Calculated properties

Calculations on NbS2F2 in P-1 with r²SCAN+rVV10 yield a convex hull distance ΔE_hull of 14 meV/atom, a cohesive energy of the solid of 5.01 eV per atom and a ρ of 3.91 g/cm³.
With r²SCAN+rVV10, we obtain for CaAl2Si2-type BaMg2As2 an average phonon frequency of the Ba atoms of 88 cm⁻¹, an average phonon frequency of the Mg atoms of 231 cm⁻¹ and an average phonon frequency of the As atoms of 144 cm⁻¹.
With r²SCAN+rVV10, we obtain for CaInBr3 in Cmcm (remark: without LO-TO splitting) a highest optical phonon frequency at Γ of 217 cm⁻¹.
Calculations on PdBr2 in C2/c with r²SCAN+rVV10 yield a volume per atom of 26.8 Å^3/atom. Experimentally, it has a volume of 27.39 Å³/atom (diffraction).
With DFT (r2SCAN), we obtain for LaSb5O12 in R-3m an average self-force constant of La of 152 N/m, an average self-force constant of Sb of 482 N/m and an average self-force constant of O of 228 N/m.
Calculations on Gd3InO6 in Cmc21 (at 300 K) with DFT (r2SCAN) yield a lattice contribution to the thermal conductivity of 4.2 W/(m K), an isotopically pure κ_ph of 4.2 W/(m K), a κ_ph with boundary scattering for 100 nm grains of 2.7 W/(m K), a thermal diffusivity of the lattice of 1.8 mm²/s, an isochoric heat capacity Cv of 2.37 MJ/(m³ K) and a heat-capacity-weighted mean anharmonic linewidth relative to frequency (%) of 2.2.
Calculations on FeAuO4 in I41md (at 300 K) with r²SCAN+U yield a median mean free path of heat-carrying phonons of 59 nm, a median v_g of heat-carrying phonons of 3.2 km s⁻¹ and a median phonon scattering time for heat-carrying modes of 15 ps.
With hybrid DFT (HSE06), we obtain for SnGe(PO4)2 in C2/m a clamped-ion dielectric permittivity ε(∞) of 3.30, a refraction index of 1.82, an optical birefringence of 0.054, an electronic zero-frequency reflectivity R(0) of 0.084 and an α_e of 15.2 Å³ per formula unit.